Computed values

K2CaCdSb2 in P-4m2, No. 115, +1.2% axial strain in the [100] direction; PET-MAD-S 1.6 (machine-learned potential); volume: 34.9 Å³ per atom
PSe2 in C2; optB88-vdW; volume: 26.2 Å³ per atom
MgZn3Se4 in Pmm2, No. 25; PET-OMat-S (machine-learned potential); volume: 24.4 Å³ per atom
Pb5CdS5Se in P3m1, No. 156, -1% axial strain in the [0001] direction; r2SCAN meta-GGA; volume: 25.9 Å³ per atom
TaRh2 in Cmcm, No. 63; optB88-vdW; volume: 15.3 Å³ per atom
NbMo4Pt2Al in P-4m2, No. 115; r2SCAN meta-GGA; volume: 15.7 Å³ per atom
BeCd5S4Se2 in Cm, No. 8; DFT (PBEsol); volume: 23.8 Å³ per atom
Nb3AsP2 in Fdd2, No. 43; r²SCAN+SOC; volume: 16.5 Å³ per atom
Al4As3Bi in P-43m; DFT (PBEsol); volume: 24.9 Å³ per atom
SrLa2S2F4 in I4/mmm, No. 139, biaxially strained by -1% in the (001) plane; PET-MAD-S 1.6 (machine-learned potential); volume: 17.9 Å³ per atom
ZrGe2S5Te in Cm; rVV10; volume: 23.9 Å³ per atom
AsSCl in P3m1, No. 156; rVV10; volume: 23.1 Å³ per atom
SrThBr6 in R-3, No. 148; r²SCAN0; volume: 37.8 Å³ per atom
WPdNi4 in F-43m, No. 216; HISS; volume: 11.5 Å³ per atom
thortveitite-type In2Si2O7; PET-OMAD-S (machine-learned potential); volume: 12.0 Å³ per atom; vs observed: volume = 11.89 Å³/atom (300 K, diffraction)
K2InH5 in P4/mmm, No. 123; N12; volume: 17.6 Å³ per atom